Calculated properties

compound; symmetry; case; measured; functional; remark; result
bcc Cr; -; +2.25% [001]/[110] shear strain; -; ADP (force field); -; "E_strain 2.030 meV atom⁻¹; τ 2.474 GPa"
Fe2PtCu2Ni2; C2/m; -; -; PBEsol; -; "density 11.17 g/cm^3; average distance from each atom to its closest neighbor 2.472 Å; unit-cell edge length a 8.125 Å; b 3.583 Å; c lattice constant 5.674 Å; β (conventional cell) 97.18 °"
Ni2PtCo3Fe2; Cmmm; -; -; PBEsol; doubtful; "spin-orbit-induced magnetic anisotropy energy (positive for an easy axis) 0.079 meV atom⁻¹; magnetocrystalline anisotropy energy density (positive for an easy axis) 1.128 MJ/m³"
Ga2BeTe4; I-4; -; -; LDA; -; theoretical direct band gap 1.072 eV
HgCd3S4; Amm2; under biaxial strain of -1.5% in the (010) plane; -; v2-sregTM; -; "strong-absorption edge at α = 10 × 10⁴ cm⁻¹ 2.505 eV; reflectance R at λ = 589 nm 20.73 %; real refractive index (589 nm) 2.633; optical constant k at λ = 589 nm 0.296; real refractive index (193 nm) 2.244; optical constant k at λ = 193 nm 1.481"
MgTe2O5; C2/c; -; -; HSE06; -; theoretical E_gap 3.61 eV
MoC; F-43m; -; -; OFR2; -; "density of states N(E) averaged over approximately EF ± 0.2 eV 0.632 states/eV per atom; mean magnitude of the group velocity on the Fermi surface 3.622 10⁵ m/s; ΔE relative to the WC-type structure 615.1 meV atom⁻¹"
Ni3Mg5O8; R-3m; ferromagnetic alignment; -; HSE06; -; net magnetization 0.38 μ_B/atom
GdOH; R-3m; -1.5% biaxial strain in the (0001) plane; -; mTASK; -; net magnetization 2.33 μ_B/atom
hexagonal close-packed Ta; -; -; -; optB88-vdW; doubtful; mean magnitude of the group velocity on the Fermi surface 4.519 10⁵ m/s
NdGa2Sb; P4/mmm; -; -; SevenNet-l3i5 (machine-learned potential); -; ΔHf -0.54 eV/atom
AlCuIrZr; P-43m; -; -; PET-OMat-S (machine-learned potential); -; V/N 15.9 Å³/atom
Pd3Rh; Pmmn; -; -; MS-B86bl; -; "density of states N(E) averaged over approximately EF ± 0.2 eV 2.161 states/eV per atom; largest local magnetic moment (spin contribution) 0.001 Bohr magnetons"
Ni2SiGe; Fm-3m; external pressure of 4 GPa; -; PBEsol; -; V/N 11.6 Å³/atom
gupeiite (Fe3Si); -; antiferromagnetic order between adjacent (110) planes; Fe3Si (Fm-3m): volume = 11.24 Å³/atom (diffraction); MS1; -; V/N 10.9 Å³/atom
KUF6; R-3; -; -; SevenNet-l3i5 (machine-learned potential); -; V/N 18.1 Å³/atom